Computed values

We ran DFT (LDA) on Ta3NbC4 in Pmmm (+1.5% uniaxial strain along [001]) (remark: doubtful: the k-mesh, or the interpolation on it, may be too coarse) and found that its density of states within about 0.2 eV of the Fermi level is 0.322 states/eV per atom.

We ran DFT (PBE) on hexagonal IrPdGe in P63/mmc, #194 (at the lattice parameters of IrNiGe) and found that its density of states within about 0.2 eV of the Fermi level is 0.457 states/eV per atom.

When rhombohedral LaFeO3 in R-3c, #167 is calculated with DFT (PBE), the density of states within about 0.2 eV of the Fermi level is 0.543 states/eV per atom and the largest spin moment on one atom is 2.692 μB. In the lab, LaFeO3 (Pnma) shows an ordered moment of 4.65 μB (for Fe, 43 K, neutron powder diffraction).

When monoclinic PbSi3C2Ge2 in Pm, #6 is calculated with DFT (r2SCAN), the density of states within about 0.2 eV of the Fermi level is 0.273 states/eV per atom.

We ran DFT (PBE) on GaCrP in P-62m (on the lattice of TiCrP) and found that its density of states within about 0.2 eV of the Fermi level is 0.738 states/eV per atom.

When tetragonal Sr2NbTiO6 in P4/mmm, #123 is calculated with PW91, the density of states within about 0.2 eV of the Fermi level is 0.200 states/eV per atom.

When monoclinic WCrB8 in C2/m, #12 ((100) in-plane biaxial strain of -1.5%) is calculated with DFT (PBE), the density of states within about 0.2 eV of the Fermi level is 0.108 states/eV per atom, the energy relative to the unstrained cell is 7.602 meV/atom and the mean in-plane stress, positive in tension is -9.919 GPa.

We ran PBE+D3(BJ) on orthorhombic MgSn3 in Cmmm, #65 (remark: doubtful: the k-mesh, or the interpolation on it, may be too coarse) and found that its density of states within about 0.2 eV of the Fermi level is 0.505 states/eV per atom and its mean Fermi velocity is 9.004 10⁵ m/s.

We ran DFT (r2SCAN) on orthorhombic Ni2AlAs in Pmn21, #31 ((001) in-plane biaxial strain of -0.8%) and found that its density of states within about 0.2 eV of the Fermi level is 0.299 states/eV per atom.

We ran PBE+rVV10L on TaC in F-43m and found that its density of states within about 0.2 eV of the Fermi level is 0.359 states/eV per atom and its mean Fermi velocity is 6.942 10⁵ m/s.

We ran DFT (LDA) on CdI2-type TiTe2 ((0001) in-plane biaxial strain of +3%) and found that its density of states within about 0.2 eV of the Fermi level is 0.491 states/eV per atom, its mean Fermi velocity is 3.967 10⁵ m/s, its energy relative to the unstrained cell is 13.96 meV/atom and its mean in-plane stress, positive in tension is 2.868 GPa.

When rhombohedral NaTiNBr in R3m, #160 ((0001) in-plane biaxial strain of +1.5%) is calculated with DFT (PBEsol) (remark: doubtful), the density of states within about 0.2 eV of the Fermi level is 0.338 states/eV per atom and the spin polarisation near the Fermi level is 68.99 %.